DFT results

In experiments on NaI (phase not stated), the refractive index is 1.7745 (at 589 nm, cubic). In experiments on NaI (rock-salt, Fm-3m), the electronic permittivity is 3. PBEsol predicts that B2 sodium iodide has a mean electronic relative permittivity of 3.853, a long-wavelength refractive index (mean over directions) of 1.963 and a birefringence (extraordinary less ordinary index) of 0.000.
PBEsol predicts that Al4PAs2Sb (Pmm2) (+2.4% uniaxial strain along [100]) (remark: doubtful) has a mean electronic relative permittivity of 10.21.
PBE+D3(BJ) predicts that Mo2S3Se (P3m1) (+1% uniaxial strain along [11-20]) (remark: doubtful) has a mean electronic relative permittivity of 13.33 and a long-wavelength refractive index (mean over directions) of 3.651.
As measured, unstrained ZnO (wurtzite, P63mc) has an electronic permittivity of 3.75. PBE gives ZnO (zinc oxide) (uniaxial strain ε = +0.5% along [0001]) (remark: doubtful) a mean electronic relative permittivity of 5.677.
In the lab, BaTiO3 (P4mm) at ambient pressure shows an electronic permittivity of 5.76 (square of refractive index). In the lab, BaTiO3 (perovskite, P4mm) at ambient pressure shows a refractive index of 2.4. PBEsol predicts that tetragonal BTO (under 4 GPa pressure) has a mean electronic relative permittivity of 6.483 and a long-wavelength refractive index (mean over directions) of 2.546.
PBE+D3(BJ) predicts that Janus SnSSe (P3m1) (+1.2% biaxial strain in the (0001) plane) (remark: doubtful) has a mean electronic relative permittivity of 10.64.
As measured, AlAs (F-43m) has an electronic permittivity of 8.16 (300 K) and a refractive index of 3.2 (300 K). LDA predicts that zinc-blende AlAs (F-43m) has a mean electronic relative permittivity of 9.817, a long-wavelength refractive index (mean over directions) of 3.133 and a birefringence (extraordinary less ordinary index) of 0.000.
PBEsol predicts that ordered AlSb0.5As0.5 (P-4m2) (remark: doubtful) has a mean electronic relative permittivity of 11.30 and a long-wavelength refractive index (mean over directions) of 3.362.
PBE predicts that ordered Al0.75In0.25As (P-43m) (remark: doubtful) has a mean electronic relative permittivity of 10.73 and a long-wavelength refractive index (mean over directions) of 3.276.
PBEsol predicts that ordered MgHf0.5Zr0.5O3 (P4/mmm) (remark: doubtful) has a mean electronic relative permittivity of 5.109 and a long-wavelength refractive index (mean over directions) of 2.260.
PBE predicts that Zn2CdMg3Se6 (P3m1) (strained +3.38% in shear between [1-100] and [0001]) (remark: doubtful) has a mean electronic relative permittivity of 5.956 and a long-wavelength refractive index (mean over directions) of 2.441.
Measurements on BN (cubic, F-43m) at ambient pressure find a refractive index of 2.11 (at 500 nm, 298 K). Measurements on BN (hexagonal layered (hBN), P63/mmc) at ambient pressure find a size of the birefringence of 0.9 (single crystal, at 250 nm, optically negative, imaging spectroscopic ellipsometry). Measurements on BN (zincblende, F-43m) at ambient pressure find an electronic permittivity of 4.5. r²SCAN predicts that BN (F-43m) (at 1.5 GPa) has a mean electronic relative permittivity of 4.450, a long-wavelength refractive index (mean over directions) of 2.110 and a birefringence (extraordinary less ordinary index) of 0.000.
LDA predicts that YInN2 (P3m1) (remark: doubtful) has a mean electronic relative permittivity of 7.885 and a long-wavelength refractive index (mean over directions) of 2.808.
PBE predicts that cubic rubidium hexabromostannate has a mean electronic relative permittivity of 3.266, a long-wavelength refractive index (mean over directions) of 1.807 and a birefringence (extraordinary less ordinary index) of 0.000.
Experiment gives ZnSiN2 (Pna21) a refractive index of 2.18 (film, at 676.4 nm, in the basal plane, TM guided mode, assumed to be n_y). PBE predicts that ZnSiN2 (P3m1) (remark: doubtful) has a mean electronic relative permittivity of 5.999 and a long-wavelength refractive index (mean over directions) of 2.449.
PBEsol predicts that MgPbSSe (P3m1) (on the lattice of MgCdSSe) (remark: doubtful) has a mean electronic relative permittivity of 7.369.
PBE gives HfC (hafnium carbide) (P6_3mc) (-0.5% equibiaxial strain in (0001)) (remark: doubtful) a mean electronic relative permittivity of 14.05.
PBEsol gives ZnCa2N2 (I4/mmm) ((001) biaxial strain, ε_∥ = +2.4%, ε_⊥ = 0) (remark: doubtful) a mean electronic relative permittivity of 6.355 and a long-wavelength refractive index (mean over directions) of 2.521.
PBE gives HgInGaTe4 (I-4) (remark: doubtful) a mean electronic relative permittivity of 11.10 and a long-wavelength refractive index (mean over directions) of 3.331.
Experiment gives AgBr (Fm-3m) an electronic permittivity of 4.6 and a refractive index of 2.31 (infrared window data). PBE predicts that AgBr (F-43m) (remark: doubtful) has a mean electronic relative permittivity of 4.415 and a long-wavelength refractive index (mean over directions) of 2.101.
Experiment gives SnS2 (P-3m1) an electronic permittivity of 7.6 (in the basal plane). PBE+D3 predicts that SnS2 (tin disulfide) (Fd-3m) (remark: doubtful) has a mean electronic relative permittivity of 6.863.
LDA gives TaAlPb2O6 (P4/mmm) (remark: doubtful) a mean electronic relative permittivity of 6.747 and a long-wavelength refractive index (mean over directions) of 2.598.
PBEsol predicts that In2AgLiTe4 (I-4) (remark: doubtful) has a mean electronic relative permittivity of 9.284.
When GaP (F-43m) is measured, the electronic permittivity is 9.1 (300 K). PBE gives hexagonal gallium phosphide (remark: doubtful) a mean electronic relative permittivity of 10.32.
PBEsol predicts that Mg3PAs (Pmm2) (+3% equibiaxial strain in (010)) (remark: doubtful) has a mean electronic relative permittivity of 8.217.
r²SCAN predicts that ordered Si0.5Ge0.5 (P-6m2) (-1.6% equibiaxial strain in (0001)) (remark: doubtful) has a mean electronic relative permittivity of 12.61.
Experimentally, unstrained CdS (hawleyite, F-43m) has a refractive index of 2.5 (at 589 nm). Experimentally, unstrained CdS (zincblende, F-43m) has an electronic permittivity of 5.27. PBE gives zincblende cadmium sulphide (F-43m) (+1.5% equibiaxial strain in (111)) (remark: doubtful) a mean electronic relative permittivity of 6.445 and a long-wavelength refractive index (mean over directions) of 2.539.
PBE predicts that TlNaI2 (P4/mmm) has a mean electronic relative permittivity of 5.067 and a long-wavelength refractive index (mean over directions) of 2.251.
Experimentally, TiO2 (P42/mnm) has an electronic permittivity of 7.3 (rutile, square of refractive index), a refractive index of 2.616 (rutile, at 589 nm, lower of two principal indices) and a size of the birefringence of 0.287 (rutile, mean value). PBEsol gives rutile titanium dioxide (P4_2/mnm) a mean electronic relative permittivity of 7.883, a long-wavelength refractive index (mean over directions) of 2.808 and a birefringence (extraordinary less ordinary index) of 0.253.
PBE predicts that InBN2 (P3m1) (remark: doubtful) has a mean electronic relative permittivity of 8.311 and a long-wavelength refractive index (mean over directions) of 2.883.
r²SCAN predicts that AlYN2 (C2/m) has a mean electronic relative permittivity of 5.440 and a long-wavelength refractive index (mean over directions) of 2.332.
When Si3N4 (P63/m) is measured, the electronic permittivity is 4. PBE predicts that beta-Si3N4 (P63/m) has a mean electronic relative permittivity of 4.251.